Computed values

Within PBEsol, double perovskite Cs2AgInF6 [#225] is found to have a theoretical band gap of 1.91 eV. Within PBE, the (001) rutile TiO2 surface (4.4 Å thick film) (remark: doubtful: it includes the strain energy of another functional's geometry) is found to have a specific surface energy of 1.86 J/m². As measured, TiO2 (rutile, P42/mnm) has a mean surface energy of 2.2 J/m² (surface enthalpy). Within WC, a neutral indium-site vacancy in 2H delafossite CuInO2 (32 atoms per supercell) is found to have a total magnetization of the cell of 2.999 Bohr magnetons and a largest local spin magnetic moment μ_spin of 0.217 Bohr magnetons. A neutral molybdenum-site vacancy in C14 Be2Mo (36 atoms per supercell) was studied in PBE, where its DOS near EF (about ±0.4 eV) equals 0.311 states/eV per atom. A neutral titanium-site vacancy in LaTiGe2 [#63] (32 atoms per supercell) was studied in PBEsol, where its DOS near EF (about ±0.4 eV) equals 0.702 states/eV per atom. A neutral germanium-site vacancy in Si4GeC3 [#215] (32 atoms per supercell) was studied in PBEsol (remark: doubtful), where its DOS near EF (about ±0.4 eV) equals 0.164 states/eV per atom. Al3InAs4 [P-43m] was studied in LDA, where its theoretical largest energy gap near the Fermi level equals 1.490 eV and its theoretical HOMO-LUMO gap equals 1.490 eV. PbSiGe2 [#160] was studied in LDA (remark: doubtful: it includes the strain energy of another functional's geometry), where its E_form equals 0.26 eV/atom. Within PBEsol, the (110) surface of LiBi [P4/mmm] (14.1 Å film) is found to have a mean distance to the closest neighbouring atom of 3.075 Å, a separation of the film's two opposite outermost atomic planes of 11.60 Å and a minimum interatomic distance of 3.034 Å. Within r2SCAN, a neutral Nb vacancy (next to 3 C and 3 N) in Nb3CN2 [P-6m2] (24-atom cell, from the pure elements) is found to have a defect formation energy of 4.22 eV. the (110) diamond cubic Si surface [#227] (d_slab = 5.8 Å, hydrogen termination) was studied in PBEsol, where its ionization energy equals 4.83 eV. Nickel on the chromium site in InCrO3 [#161] (substitution level 1/8) was studied in PBEsol (remark: doubtful: the moment doesn't fit the electron count, so bands are partly filled on this k-mesh), where its total magnetization of the cell equals 20.54 Bohr magnetons and its largest local spin magnetic moment μ_spin equals 2.776 Bohr magnetons. Neutral interstitial gallium in GaAs [#119] (32-atom supercell at -3% (001) epitaxial strain) was studied in PBEsol, where its maximum host-atom displacement equals 0.191 Å. Within WC, zincblende ScN [#216] is found to have a volume per atom of 14.3 Å³/atom. Experimentally, ScN (Fm-3m) has a volume of 11.39 Å³/atom (diffraction). The (010) surface of AgAl3 [R-3m] (5.8 Å film) was studied in PBEsol, where its mean distance to the closest neighbouring atom equals 2.711 Å, its separation of the film's two opposite outermost atomic planes equals 4.146 Å and its minimum interatomic distance equals 2.684 Å. the (010) AuAg surface [#59] (8.1 Å thick film) was studied in SevenNet-0 (machine-learned potential), where its specific surface energy equals 0.86 J/m².